DFT results

tetragonal Na2ZnGe2Se6 [I4/mcm] was studied in PBE+D3, where its volume per atom equals 24.9 Å³ per atom. Experiment gives Na2ZnGe2Se6 (I4/mcm) a volume of 25.62 Å³/atom (293 K, diffraction).

Within PBEsol, hcp Co [P63/mmc] is found to have a polycrystalline shear modulus G of 122 GPa, an E_iso of 314 GPa, an orientation-averaged Poisson's ratio of 0.288, an elastic stiffness c11 of 418 GPa, an elastic stiffness c12 of 194 GPa and an elastic stiffness c13 of 132 GPa. Experimentally, it has a shear modulus of 79.92 GPa (hcp (A3)), a Young's modulus of 207 GPa (hcp), a Poisson's ratio of 0.32 (α (hexagonal)), a C11 of 307 GPa (hcp), a C12 of 159 GPa (ε, hcp, single crystal) and a C13 of 101.9 GPa (α (hcp), single crystal, 298 K, adiabatic).

Within r2SCAN+D3, Dy4GaSbS9 [Aea2] is found to have a ΔHf of -1.84 eV/atom.

Within BLYP, cubic ZnTe [F-43m] (remark: of the electrons alone, at long wavelengths) is found to have an index of refraction (n) of 3.11 and an optical anisotropy Δn of 0.000. As measured, ZnTe (F-43m) has a refractive index of 2.7 (cubic, at 10600 nm).

Heusler Mn2VGa was studied in PBEsol, where its volume per atom equals 11.8 Å³ per atom. Measurements on it find a volume of 14.15 Å³/atom (diffraction).

lacunar spinel GaNb4S8 was studied in PBE, where its magnetic moment per atom equals 0.00 μB per atom.

Within vdW-DF-cx, L12 Ni3Al is found to have a longitudinal sound speed of 6.51 km s⁻¹, a transverse sound velocity of 3.51 km s⁻¹ and a ΘD of 515 K. In experiments on it, the Debye temperature is 391 K (calorimetric, specific heat).

Fe2MnSi [Fm-3m] was studied in HSE06+D3 (remark: in its own antiferromagnetic order), where its magnetic moment per atom equals 0.00 μB per atom. In the lab, Fe2MnSi (Fm-3m) shows a saturation moment per atom of 0.4625 μB (2 K, spontaneous magnetization).

Within r2SCAN+rVV10, TiS3 [P21/m] (remark: the highest of several in any direction) is found to have a zone-center LO phonon frequency of 569 cm-1.

Within optB86b-vdW, Be [P63/mmc] is found to have a polycrystalline shear modulus G of 157 GPa, an E_iso of 328 GPa, an orientation-averaged Poisson's ratio of 0.0476, an elastic stiffness c11 of 306 GPa, an elastic stiffness c12 of 24.6 GPa and an elastic stiffness c13 of 12.9 GPa. Experimentally, it has a shear modulus of 150 GPa (polycrystal), a Young's modulus of 300 GPa (hcp, 293 K), a Poisson's ratio of 0.05 (isotropic), a C11 of 292.3 GPa (single crystal, 298 K, adiabatic), a C12 of 26.7 GPa (single crystal, 298 K, adiabatic) and a C13 of 14 GPa (single crystal, 300 K).

Within B3LYP, monoclinic NaAsS2 [P21/c] (remark: it relaxed far from the starting structure) is found to have a calculated band gap Eg of 2.39 eV. When it is measured, the band gap is 2.23 eV.

Within r²SCAN, cubic Laves phase HfMo2 is found to have a cohesive energy of 6.06 eV/atom.